First-principles data

| Formula | Space group | System | Method | Remark | Calculated direct band gap [eV] | expt. |
|---|---|---|---|---|---|---|
| tetragonal GeO | P4/nmm | - | DFT (LDA) | - | 1.630 | - |
| monoclinic ordered Sn0.25Ge0.75Se | C2/m | +0.5% biaxial strain in the (001) plane | SCAN | doubtful: the gap is so narrow that the bands may be crossed or inverted | 0.023 | - |
| orthorhombic Ba2SnTiO6 | Amm2 | +3% uniaxial strain along [010] | LAK | - | 3.453 | - |
| hexagonal SiO2 | P6_222 | - | DFT-HSE06 | - | 7.641 | SiO2 (P42/mnm): optical gap 8.75 eV (single crystal, 290 K, optical absorption threshold) |
| TiSiO4 | Cmmm | on the lattice of SiGeO4 | DFT-HSE06 | - | 2.705 | - |
| BiSb3Se3Te3 | - | ultrathin sheet, +3% uniaxial strain in its plane, at right angles to a shortest lattice vector, other dimensions held | PBE+D3(BJ) | - | 0.991 | - |
| orthorhombic InAl5As6 | Pmm2 | on the lattice of GaAl5As6 | HSE06@PBE | - | 1.849 | - |
| tetragonal LaYAl2O6 | I-42m | -1.6% uniaxial strain along [100] | DFT-PBEsol | - | 3.504 | - |
| Mo4S5Se3 | P3m1 | - | HSE06@PBE | - | 1.420 | - |
| tetragonal In2AlPSb2 | I-4m2 | on the lattice of In2AlAsSb2 | DFT-PBEsol | doubtful: the gap is so narrow that the bands may be crossed or inverted | 0.051 | - |
| rhombohedral CsPt2Se3 | R-3m | at 4 GPa | DFT-PBEsol | - | 0.810 | - |
| monoclinic InAl2N3 | Cm | +3% biaxial strain in the (010) plane | PBE0@PBE | - | 2.968 | - |
| orthorhombic ordered Ge0.25Si0.75O2 | Cmmm | -3% biaxial strain in the (010) plane | HSE06@PBE | - | 6.282 | - |
| rhombohedral WTe2 | R3m | - | DFT-PBE | - | 0.976 | - |
| Ge4STe3 | Pm | +4.5% biaxial strain in the (010) plane | DFT-HSE06 | doubtful: the cells may differ in a second way, such as a distortion that only some of them made, so their differences needn't come from the stated change | 0.715 | - |
| tetragonal CsPb2Cl5 | I4/mcm | - | HSE06@PBE | - | 4.963 | - |
| In3Al2P5 | R3m | +0.8% uniaxial strain along [0001] | DFT (LDA) | - | 0.976 | In3Al2P5 (alloy, P63mc): band gap 2.23 eV (nanostructure, 300 K, photoluminescence) |
| rhombohedral AgTlGe2O6 | R-3 | - | DFT-HSE06 | - | 2.064 | - |
| PbCd5Se5Te | Cm | - | HSE06@PBE | - | 1.959 | - |
| trigonal MgZn2O3 | P3m1 | - | HSE06@PBE | - | 2.948 | MgZn2O3 (alloy, P63mc): band gap 3.99 eV (film, optical transmission) |
| orthorhombic ordered In0.5Ga0.5N | Pmn2_1 | - | DFT-PBE | - | 0.311 | In0.5Ga0.5N (alloy, wurtzite, P63mc): band gap 1.75 eV (film, 295 K, optical absorption) |
| spherocobaltite (CoCO3) | - | +3% uniaxial strain along [0001], other dimensions held | DFT-PBE | - | 0.679 | - |
| MgGaAlSe4 | I-4 | - | DFT-PBEsol | - | 2.228 | - |
| In2Ga3AlP6 | Cm | +3% uniaxial strain along [010], other dimensions held | DFT-PBEsol | - | 1.009 | - |